SrPa2O6 [P-3m1] was studied in r²SCAN, where its density equals 8.50 g/cm³, its energy above competing phases equals -100 meV/atom and its cohesive energy equals 7.35 eV/atom.
Within GGA-PBE, Ga₃Li₃Ni₂ [I-42d] is found to have a density of 5.58 g/cm³, a cohesive energy of 3.14 eV/atom and a states at Fermi level of 0.36 per eV per atom.
Within r²SCAN, B₃Si [P2/m] is found to have a volume of 10 Å³/atom.
Within r2SCAN+rVV10, CdNa₂Se₂ [Cmc2₁] is found to have a density of 4.27 g/cm³, an energy above competing phases of 1 meV/atom and a cohesive energy of 2.87 eV/atom.
BaB4O7 [C2] was studied in r²SCAN, where its density equals 4.54 g/cm³, its energy above competing phases equals 6 meV/atom and its cohesive energy equals 6.69 eV/atom. Experimentally, BaB4O7 (monoclinic, P21/c) has a density of 3.57 g/cm³ (single crystal).
KRa2IO6 [R-3] was studied in r²SCAN, where its energy to give off O2 equals 2.71 eV per molecule and its mass that the first step gives off as O2 equals 9.0 %.
Within r²SCAN, GeLu₂Rh₃ [R-3m] is found to have a density of 11.88 g/cm³, an energy above competing phases of -2 meV/atom, a cohesive energy of 5.76 eV/atom and a states at Fermi level of 0.56 per eV per atom.
PdSSn [P2₁3] was studied in GGA-PBE, where its volume equals 20 Å³/atom.
Within r2SCAN+D4, Li5BiI4 [P21/m] is found to have a net magnetic moment of 0.0 μB/atom.
USiB [Pnma] was studied in r²SCAN, where its formation energy equals -0.4 eV/atom.
MnV2O5 [P1] was studied in r2SCAN+U, where its formation energy equals -2.4 eV/atom.
Within r2SCAN+rVV10, Cs₂F₇Pa [Cmme] is found to have a volume of 23 Å³/atom. Measurements on Cs2F7Pa (C2/c) find a volume of 18.07 Å³/atom (100 K, diffraction).